Calculated properties

When cubic SmCd (Pm3̄m) is calculated with GGA-PBE, the formation energy is -0.36 eV/atom.

We ran GGA-PBE on TaV2B6 (R-3m) and found that its formation energy is -0.70 eV/atom.

When a sheet of trigonal Sc₂Ge₂S₅ (P3̄m1) (1-layer) is calculated with rev-vdW-DF2, the formation energy is -1.24 eV/atom.

When a sheet of trigonal MoSSe (P3̄m1) (1-layer) is calculated with r²SCAN+D3(BJ), the formation energy is -0.81 eV/atom.

We ran GGA-PBEsol on HfTaSi (Ima2) and found that its formation energy is -0.69 eV/atom.

When rhombohedral YLuZn₁₇ (R3m) is calculated with PET-OMat-S (machine-learned potential), the formation energy is -0.22 eV/atom.

Measurements on WTe2 (Pmn21) find a formation enthalpy of -38 kJ/mol (single crystal, 298.15 K, fluorine combustion calorimetry). We ran optB86b-vdW on 2H-WTe₂ and found that its formation energy is -0.05 eV/atom.

When a sheet of 2H-VS₂ (P6₃/mmc) (1-layer) is calculated with PET-OMat-S (machine-learned potential) (remark: doubtful: it includes the strain energy of another functional's geometry), the formation energy is -0.89 eV/atom.

When tetragonal LaNiBP (P4/nmm) is calculated with MACE-MPA-0 (machine-learned potential), the formation energy is -0.74 eV/atom.

When monoclinic ZrSe₃ (P2₁/m) is calculated with GGA-PBE (remark: doubtful: it includes the strain energy of another functional's geometry), the formation energy is -1.05 eV/atom.

When triclinic Na₄MgZnSi₂O₈ (P1) is calculated with GGA-PBE, the formation energy is -2.29 eV/atom.

We ran MACE-MPA-0 (machine-learned potential) on phosgenite-type Pb₂CO₃Br₂ and found that its formation energy is -1.40 eV/atom.

As measured, PbO (red, P4/nmm) has a formation enthalpy of -52.4 kcal/mol, or -1.14 eV/atom (298 K). When orthorhombic PbO (Pmn2₁) is calculated with rev-vdW-DF2, the formation energy is -1.22 eV/atom.

When Bi2Se3 (R-3m) is measured, the formation enthalpy is -33.9 kcal/mol (298 K, vapour pressure). When α-Bi₂Se₃ is calculated with PET-MAD-S 1.6 (machine-learned potential) (remark: doubtful: it includes the strain energy of another functional's geometry), the formation energy is -0.43 eV/atom.

Experiment gives Al4CO4 (Cmc21) a formation enthalpy of -2303 kJ/mol, or -2.652 eV/atom (powder, 298.15 K, vapour pressure measurements). When orthorhombic Al₄CO₄ (Cmc2₁) is calculated with GGA-PBE (remark: doubtful: it includes the strain energy of another functional's geometry), the formation energy is -2.27 eV/atom.

We ran GGA-PBEsol on Ga6AsP3N2 (P1) and found that its formation energy is -0.36 eV/atom.

When tetragonal NaAgSc₂Te₃Se (P4/mmm) is calculated with PET-MAD-S 1.6 (machine-learned potential), the formation energy is -1.10 eV/atom.

When a sheet of monoclinic Hf₂SnS₆ (C2/m) (1-layer) is calculated with r²SCAN+D3(BJ), the formation energy is -1.35 eV/atom.

When LaYGeI2 (R3m) is calculated with DFT-LDA, the formation energy is -1.50 eV/atom.

When tetragonal HfGeTiSiO₈ (I4̄m2) is calculated with SevenNet-l3i5 (machine-learned potential), the formation energy is -2.45 eV/atom.

When Al4TaNb3O16 (Immm) is calculated with r²SCAN, the formation energy is -3.11 eV/atom.

We ran PBE+D3(BJ) on trigonal InGa₃TeSe₃ (P3m1) and found that its formation energy is -0.44 eV/atom.

We ran revPBE on elpasolite Cs2NaScF6 (Fm-3m) and found that its formation energy is -3.20 eV/atom.

When Zn3SiSe (P3m1) is calculated with r²SCAN+D3(BJ), the formation energy is 0.02 eV/atom.